First-principles data

Within DD-r2SCANH, cubic tribarium tungstate (No. 225) (at 10 GPa) is found to have a computed direct band gap of 4.892 eV.

trigonal TaNbCo₄ (No. 164) was studied in PET-OMat-S (machine-learned potential), where its C44 equals 75.14 GPa, its ν (Hill average) equals 0.298, its aggregate compressional wave velocity V_P equals 5.486 km s⁻¹, its polycrystalline transverse sound velocity equals 2.942 km s⁻¹ and its Debye temperature Θ_D from the average sound velocity equals 419.8 K.

Within GGA-PBEsol, monoclinic InAl₂GaAs₂Sb₂ (No. 8) is found to have an average volume per atom of 27.1 Å3/atom.

orthorhombic YSc₃Pd₈Cu₄ (No. 71) (+1.5% [001] uniaxial strain) was studied in PET-OMat-S (machine-learned potential), where its energy relative to the unstrained structure equals 1.310 meV/atom and its uniaxial tensile stress (negative in compression) equals 1.780 GPa.

Ti3FeCu (Fmmm) was studied in r2SCAN meta-GGA, where its ρ equals 5.839 g/cm3, its mean nearest-neighbour distance equals 2.398 Å, its a-axis length equals 5.327 Å, its cell parameter along the b axis equals 8.198 Å, its unit-cell edge length c equals 13.70 Å and its mean first-shell distance ⟨R⟩ for the Ti site equals 2.794 Å.

Within SevenNet-0 (machine-learned potential), cubic In₂CdS₄ is found to have an average volume per atom of 23.9 Å3/atom. Measurements on it find a volume of 22.48 Å³/atom (diffraction).

Within r2SCAN meta-GGA, rhombohedral InAl₃BSb₅ (No. 160) is found to have a reflectance at 589 nm of 37.33 %, an index of refraction at 589 nm of 4.057, an imaginary refractive index (589 nm) of 0.566, an index of refraction at 193 nm of 0.846 and an imaginary refractive index (193 nm) of 2.339.

tetragonal ScPd₈ (No. 139) was studied in SCAN (remark: doubtful: it includes the strain energy of another functional's geometry), where its ΔE_f equals -0.43 eV atom⁻¹.

triclinic C₁₇H₁₀N₅O₈Se₄ (No. 2) was studied in r2SCAN+D3(BJ), where its modulus of rigidity (Hill average) equals 5.44 GPa, its Young's modulus (Voigt–Reuss–Hill average) equals 14.52 GPa and its ν (Hill average) equals 0.334.

monoclinic LaFeC₂ (No. 9) (using the CeFeC₂ cell parameters) was studied in PBEsol+DMFT, where its largest paramagnetic-state d-shell local moment at long times equals 0.648 Bohr magnetons, its largest instantaneous d-electron local moment equals 1.845 Bohr magnetons and its mass enhancement factor equals 1.775.

TeF6 (Im-3m) (at 6 GPa) was studied in rev-vdW-DF2, where its average volume per atom equals 15.4 Å3/atom.

tetragonal PbTe₃ (No. 129) was studied in GGA-PBEsol, where its near-Fermi-level density of states (DOS, window half-width ≈ 0.2 eV) equals 0.511 states/eV per atom.

orthorhombic HfSnO₄ (No. 31) (+3% axial strain along [001] at fixed cross-section) was studied in GGA-PBEsol, where its computed direct band gap equals 2.026 eV.

triclinic Cu₂ZnSnS₂Se₂ (No. 1) was studied in GGA-PBEsol, where its average volume per atom equals 21.0 Å3/atom.

rhombohedral In₃Al₅P₆As₂ (No. 160) was studied in GGA-PBEsol, where its average volume per atom equals 22.9 Å3/atom.

cubic Tm₃PbB (No. 221) was studied in PET-OMat-S (machine-learned potential), where its compression modulus equals 66 GPa.